Calculated properties

[GW (G0W0 from PBEsol)] 2H-WTe2 (P63/mmc): theoretical band gap = 1.1 eV; vs experimental value: WTe2 (1T'): band gap = 0.06 eV (monolayer, film, epitaxial, approximate, spin-orbit gap, STS and ARPES)
[HSE06+D3(BJ)-ATM+SOC] aluminum antimonide (AlSb): theoretical band gap = 1.6 eV; vs experimental value: band gap = 1.6 eV
[PBE0@PBE] hexagonal gallium(II) sulfide (GaS) (P-6m2, No. 187): theoretical band gap = 2.9 eV; vs experimental value: GaS (2H beta layered hexagonal, P63/mmc): band gap = 2.58 eV (300 K, optical absorption)
[PBE+D3(BJ)] monoclinic AlB7N8 (Cm, No. 8): theoretical band gap = 1.8 eV